DFT results

Task: estimate the the study of adsorption in HSE06+D4 (starting from r2SCAN's structures) result for Ba₂C₃(001) (C2/m) (slab: large).
Answer: ΔE_ads of O (HSE06-D4) 0.07 eV, ΔE_ads of S (HSE06-D4) -1.86 eV and E_ads(O) − E_ads(S) (HSE06+D4) 1.93 eV

Task: estimate the DFT-HSE06 result for half-Heusler FeTaSb (F-43m).
Answer: calculated band gap 1.6 eV
As measured, FeTaSb (F-43m) has a band gap of 0.53 eV (room-temperature FTIR reflectance).

Q: What does r2SCAN+rVV10 give for Ce2Ac2O7 (Fd-3m)?
A: The net spin moment is 0.0 Bohr magnetons per atom.

Task: estimate the DFT-r2SCAN result for Zn₂N₄ (Pna2₁).
Answer: bulk modulus B0 72 GPa

Task: estimate the DFT-r2SCAN result for Co₂Mo₃Si₃ (Pm).
Answer: modulus of elasticity in shear 135 GPa and modulus of elasticity in tension 346 GPa

Task: estimate the r2SCAN+rVV10 result for ZnLa₂BaTeSe₄ (I4/mcm).
Answer: average volume per atom 28 Å3/atom

Q: What does DFT-r2SCAN give for Pd₄Ni (I4/mmm)?
A: The mass density is 11.36 g/cm³, the energy relative to competing phases is 2 meV per atom, the cohesion energy is 4.23 eV atom⁻¹ and the electronic DOS g(EF) is 0.95 per eV per atom.

Q: What does the study of a defect (r2SCAN, against HSE06's band edges) give for N on S's site in MgCdS2 (I-42d)?
A: The defect formation energy at mid-gap under the most favorable growth conditions is 2.76 eV.